{"compound": "triclinic Ag15B16BrO32", "space_group": "P1", "method": "r2SCANh", "atomic volume [Å^3/atom]": 15}
{"compound": "orthorhombic protactinium pentafluoride", "space_group": "Cmcm", "method": "r2SCAN+rVV10", "atomic volume [Å^3/atom]": 14}
{"compound": "BaPb26Se27", "space_group": "Fm-3m", "system": "(100) surface", "method": "DFT-r2SCAN", "E_vac − E_VBM [eV]": 4.7}
{"compound": "CuInS2", "space_group": "P1", "method": "PBE0", "atomic volume [Å^3/atom]": 22, "measured": "CuInS2 (I-42d): volume = 21.20 Å³/atom (diffraction)"}
{"compound": "monoclinic Rb2Ge2SiO7", "space_group": "Cc", "method": "r2SCAN+rVV10", "formation energy per atom [eV atom⁻¹]": -2.2}
{"compound": "tetragonal CsSrMg2Sn2", "space_group": "P4/nmm", "method": "r2SCAN+rVV10", "atomic volume [Å^3/atom]": 33}
{"compound": "K2H6C3(HCO3)2", "space_group": "C2/c", "method": "r2SCAN+rVV10", "atomic volume [Å^3/atom]": 10}
{"compound": "triclinic La7Sc8ThO24(10-1) surface", "space_group": "P-1", "method": "DFT-r2SCAN", "surface energy σ [J/m^2]": 1.2}
{"compound": "orthorhombic Be2SiS2Cl4(120) surface", "space_group": "Ibam", "method": "DFT-r2SCAN", "surface energy σ [J/m^2]": 0.0}
{"compound": "Sc5As4Se", "space_group": "Immm", "method": "DFT-r2SCAN", "atomic volume [Å^3/atom]": 20}
{"compound": "Ga4GeSiTe4", "space_group": "P3m1", "method": "r2SCAN+rVV10", "B0 [GPa]": 31}
{"compound": "orthorhombic Be2GaGeSiN5", "space_group": "C2221", "method": "DFT-r2SCAN", "theoretical density [g/cm³]": 4.63, "energy above the lowest-energy combination of other phases [meV atom⁻¹]": 32, "E_coh per atom [eV atom⁻¹]": 5.26}
{"compound": "rhombohedral ordered MgTe0.8Se0.2", "space_group": "R3m", "method": "DFT-r2SCAN", "high-frequency dielectric constant ε∞ (r2SCAN)": 7.33}
{"compound": "rhombohedral Sc2Hf5Ta3C10", "space_group": "R-3m", "method": "DFT-r2SCAN", "theoretical density [g/cm³]": 11.36, "E_coh per atom [eV atom⁻¹]": 7.95, "total DOS at the Fermi energy [per eV per atom]": 0.137}
{"compound": "Ba4AcAsS4", "space_group": "I4/m", "method": "r2SCAN+rVV10", "atomic volume [Å^3/atom]": 33}
{"compound": "hexagonal Fe2GaTe", "space_group": "P-62m", "method": "DFT-r2SCAN", "net magnetization [μ_B/atom]": 0.0}